Formula & Space group & Functional & Result & measured \\
\hline
rhombohedral Hf4Nb5B2C8 & R-3m, No. 166 & r2SCAN & volume per atom 11.4 Å³ per atom & - \\
monoclinic Ca2SiB2O7 & P2_1/c, No. 14 & r2SCAN & formation enthalpy -3.05 eV per atom & - \\
orthorhombic MnCrS2 & Pmma, No. 51 & r2SCAN & maximum on-site magnetic moment 4.23 Bohr magnetons; saturation magnetic polarisation Js 0.00 T; lowest energy among non-FM spin configurations, referenced to FM -129 meV per magnetic atom & - \\
orthorhombic NaP (sodium monophosphide) & P2_12_12_1, No. 19 & r2SCAN & magnetization M 0.00 Bohr magnetons per atom & - \\
monoclinic Ag3PS4 (silver tetrathiophosphate) & C2, No. 5 & r²SCAN+rVV10 & volume per atom 20.8 Å³ per atom & Ag3PS4 (Pmn21): volume 21.32 Å³/atom (diffraction) \\
monoclinic La2Cr3O9 & C2/m, No. 12 & r2SCAN & formation enthalpy -2.71 eV per atom & - \\
hexagonal SnTa2WS6 & P6_322, No. 182 & r²SCAN+rVV10 & magnetization M 0.00 Bohr magnetons per atom & - \\
rhombohedral NaMnH3 & R-3m, No. 166 & r2SCAN & magnetization M 0.00 Bohr magnetons per atom & - \\
tetragonal Cs3Tl2Pb & I4/mmm, No. 139 & PBE & density 5.26 g/cm³; energy relative to the most stable decomposition products 28 meV/atom; energy of cohesion 1.66 eV per atom; density of states at the Fermi level 0.45 per eV per atom & - \\
tetragonal GaVO4 (gallium vanadate) & I4_1md, No. 109 & r²SCAN+rVV10 & magnetization M 0.00 Bohr magnetons per atom & - \\
orthorhombic Np2In5Sn & Pbam, No. 55 & r2SCAN & formation enthalpy -0.42 eV per atom & - \\
trigonal Al2S3 (aluminium sulphide) & P3m1, No. 156 & r2SCAN & density 2.48 g/cm³; energy of cohesion 4.44 eV per atom & Al2S3 (P61): cohesive energy 4.59 eV per atom (heats of formation); Al2S3 (wurtzite): density 2550 kg/m³ \\
VMoB2 & Amm2 & r2SCAN & magnetization M 0.00 Bohr magnetons per atom & - \\
orthorhombic CoF4 (cobalt tetrafluoride) & Fdd2, No. 43 & r²SCAN+U & volume per atom 11.7 Å³ per atom & - \\
orthorhombic Cs2ZrSb2 & Ibam, No. 72 & HSE06 & calculated electronic band gap 0.82 eV & - \\
hexagonal KCaAs & P6_3/mmc, No. 194 & HSEsol & volume per atom 26.4 Å³ per atom & - \\
BaPtPbF & P4/nmm & r2SCAN & magnetization M 0.00 Bohr magnetons per atom & - \\
monoclinic KCrP2Se7 & C2, No. 5 & r2SCAN & formation enthalpy -0.53 eV per atom & - \\
orthorhombic SnICl & Pnma, No. 62 & HSE06 & calculated smallest direct gap 3.28 eV & - \\
orthorhombic CsFe2F7 & Immm, No. 71 & r²SCAN+U & calculated smallest direct gap 3.97 eV & - \\
tetragonal K3Be2P2F & I4/mmm, No. 139 & r²SCAN+rVV10 & formation enthalpy -1.11 eV per atom & - \\
orthorhombic Mn2SbN3 & Cmc2_1, No. 36 & r2SCAN & maximum on-site magnetic moment 3.79 Bohr magnetons; saturation magnetic polarisation Js 0.00 T; lowest energy among non-FM spin configurations, referenced to FM -227 meV per magnetic atom & - \\
CaWO4 & I41/a & r²SCANh & formation enthalpy -2.85 eV per atom & formation enthalpy -2.837 eV/atom (298 K) \\
tetragonal MnRhIr & I4mm, No. 107 & r2SCAN & density 14.12 g/cm³; energy of cohesion 5.54 eV per atom; density of states at the Fermi level 0.838 per eV per atom & - \\